- rhombohedral indium trihydride (R3̄c, No. 167), at a pressure of 10 GPa: WC cell volume per atom 9 Å3/atom
- rhombohedral Mg₂RuFeO₆ (R3, No. 146), R3 chemical order, 77% hetero-pairs: PET-OMat-S (machine-learned potential) cell volume per atom 11 Å3/atom
- tetragonal lead sulfide (I4/mmm, No. 139): vdW-DF3-opt1 cell volume per atom 26 Å3/atom; vs experimental value: PbS (Fm-3m): volume = 26.15 Å³/atom (diffraction)
- trigonal In₃Al₃P₂As₄ (P3m1, No. 156): SevenNet-l3i5 (machine-learned potential) cell volume per atom 25 Å3/atom
- monoclinic WNi₅PtCu₅ (Cm, No. 8), at a pressure of 10 GPa: EAM (force field) cell volume per atom 11 Å3/atom
- Hg2Mg5S4Se3 (R3m), +4.5% biaxial strain in the (11-20) plane: HSE06 cell volume per atom 26 Å3/atom
- tetragonal ZnAc₂O₄ (I4/mmm, No. 139), (001) in-plane biaxial strain of -1%: r2SCAN cell volume per atom 15 Å3/atom
- monoclinic In₂PAs (Pm, No. 6), (001) in-plane biaxial strain of +2.4%: PET-MAD-S 1.6 (machine-learned potential) cell volume per atom 28 Å3/atom
- Y4SeTe5 (C2/m), -1.2% biaxial strain in the (010) plane: r2SCAN cell volume per atom 34 Å3/atom
- HfZr2O (C2), at 6 GPa: CHGNet 0.3.0 (machine-learned potential) cell volume per atom 17 Å3/atom
- GaB3N3P (Imm2): rev-vdW-DF2 cell volume per atom 15 Å3/atom
- rhombohedral manganese disulfide (R3̄m, No. 166): r²SCAN+rVV10 cell volume per atom 20 Å3/atom; vs experimental value: MnS2 (Pa-3): volume = 18.76 Å³/atom (diffraction)
- orthorhombic CsNpAgS₃ (Cmcm, No. 63): PET-OMat-S (machine-learned potential) cell volume per atom 28 Å3/atom; vs experimental value: volume = 26.86 Å³/atom (100 K, diffraction)
- orthorhombic In₂CuVS₄ (Amm2, No. 38): MACE-MPA-0 (machine-learned potential) (remark: doubtful: it relaxed to a cell whose proportions differ from the given one's by over 8%) cell volume per atom 23 Å3/atom
- trigonal Sc₂CuAlO₅ (P3m1, No. 156): rev-vdW-DF2 cell volume per atom 12 Å3/atom
- tetragonal Co₃Ni₄ (I4/mmm, No. 139), at a pressure of 6 GPa: MEAM (force field) cell volume per atom 11 Å3/atom
- tetragonal Li₂ZnGeTe₄ (I4̄2m, No. 121): PBEsol cell volume per atom 29 Å3/atom
- monoclinic ScRhCoSi₂ (C2, No. 5), -0.5% uniaxial strain parallel to [100]: PET-OMat-S (machine-learned potential) cell volume per atom 15 Å3/atom
- trigonal BaIrAlO₆ (P3̄1m, No. 162): r2SCAN cell volume per atom 14 Å3/atom
- orthorhombic NiPdSi₂ (Pmc2₁, No. 26): LAK cell volume per atom 14 Å3/atom
- triclinic Ag₄In₄Se₅S₃ (P1, No. 1): PET-OMat-S (machine-learned potential) cell volume per atom 28 Å3/atom
- CrPt4 (P-1): PET-OMat-S (machine-learned potential) cell volume per atom 15 Å3/atom
- rhombohedral C₄Br₆ (R3̄m, No. 166), at a pressure of 4.5 GPa: MACE-MPA-0+D3(BJ) (machine-learned potential) cell volume per atom 21 Å3/atom
- tetragonal Sr₆AgIn (I4/mmm, No. 139), +0.75% uniaxial strain parallel to [110]: MACE-MPA-0 (machine-learned potential) cell volume per atom 44 Å3/atom